First-principles data

compound & space group & system & measured & theory & remark & result \\
\hline
In6Se5S & - & nanosheet, uniaxial Δa/a_0 = -2%, with a the shortest lattice vector & - & PBE+D3(BJ) & doubtful & electron affinity χ 4.16 eV \\
β-LaSc3B4O12 & - & -3% strain along [1-100], no Poisson relaxation & - & PBEsol & - & m_h* (harmonic average over directions) 1.608 mₑ; strain energy E_s 9.171 meV/atom; uniaxial normal stress (compression negative) -8.676 GPa \\
CuH4CoO4 & #2 & - & - & HSE06 & - & computed band gap 3.52 eV \\
Cd4HfSnO8 & P2/m & at 7.5 GPa & - & r2SCAN & - & electron band mass 0.23 mₑ \\
Co3CdN & Pm-3m & - & - & PET-OMat-S (machine-learned potential) & - & ΔE_f 0.00 eV per atom \\
Na2MgGeO4 & #25 & lattice parameters set to Na2CdGeO4 values & - & SCAN & - & computed band gap 0.35 eV \\
SnSiO3 & #155 & - & - & SevenNet-0 (machine-learned potential) & - & c11 159.3 GPa; c12 154.8 GPa; c13 81.41 GPa; c33 248.7 GPa; c44 -9.55 GPa \\
GdPrIr2Al4 & Immm & - & - & PBE+U & - & a 4.207 Å; unit-cell parameter b 9.357 Å; c lattice constant 16.77 Å \\
InGaAl2P4 & #160 & biaxially strained by -2% in the (0001) plane & - & PBE & - & strain energy E_s 9.591 meV/atom; average in-plane stress (tensile positive) -3.519 GPa \\
In2Ga2AlN5 & #20 & uniaxial strain ∥ [010]: -0.5% & - & PBE & - & V/N 13.1 Å³/atom \\
K3NbO8 & I-42m & +3.6% biaxial strain in the (100) plane, other dimensions held & - & PBEsol & - & computed band gap 2.77 eV \\
ScAlN2 & P4/mmm & -1.6% biaxial strain in the (110) plane & - & MACE-MPA-0 (machine-learned potential) & - & V/N 10.0 Å³/atom \\
KTlAl2F8 & Cmmm & +2% biaxial strain in the (001) plane, other dimensions held & - & HSE06@PBE & - & computed band gap 6.44 eV \\
wurtzite boron monophosphide & - & under 2.5 GPa & BP (F-43m): smallest direct gap = 4.25 eV (film, photo- and electroreflectance) & r2SCAN & - & computed E_g^dir 2.904 eV \\
CdSnO2 & #99 & - & - & LDA & - & computed band gap 0.32 eV \\
Mn5Co3Pt2 & #123 & - & - & PBEsol & doubtful: it includes the strain energy of another functional's geometry & ΔE_f -0.07 eV per atom \\
chromium monoantimonide & #194 & lattice parameters set to TiSb values & - & PBE & without LO-TO splitting & highest Γ-point phonon frequency 208 cm-1 \\
LiSrTiH6 & #216 & uniaxial strain ∥ [111]: -2% & - & PBEsol & - & V/N 12.0 Å³/atom \\
M'-yttrium orthotantalate & - & - & - & TPSS & - & m_h* (harmonic average over directions) 1.868 mₑ \\
raspite-type lead tungsten oxide & - & +1% strain along [100], no Poisson relaxation & - & PBE & - & m_h* (harmonic average over directions) 0.769 mₑ; strain energy E_s 0.153 meV/atom; uniaxial normal stress (compression negative) 0.677 GPa \\
TiVC2 & Imma & - & - & PBE & - & near-Fermi-level density of states (DOS, window half-width ≈ 0.4 eV) 0.421 states/eV per atom; configurational energy (R-3m ordering taken as zero) 11.57 meV/atom \\
Ru3Cu3Al2 & #166 & - & - & MACE-MPA-0 (machine-learned potential) & - & ΔE_f -0.07 eV per atom \\
AgAu2Sn & Pmm2 & - & - & r2SCAN & - & V/N 19.0 Å³/atom \\
Ba2ZrTiO6 & #123 & -1.5% (110) biaxial strain, out-of-plane dimension fixed & - & PBE & - & strain energy E_s 8.300 meV/atom; average in-plane stress (tensile positive) -6.178 GPa \\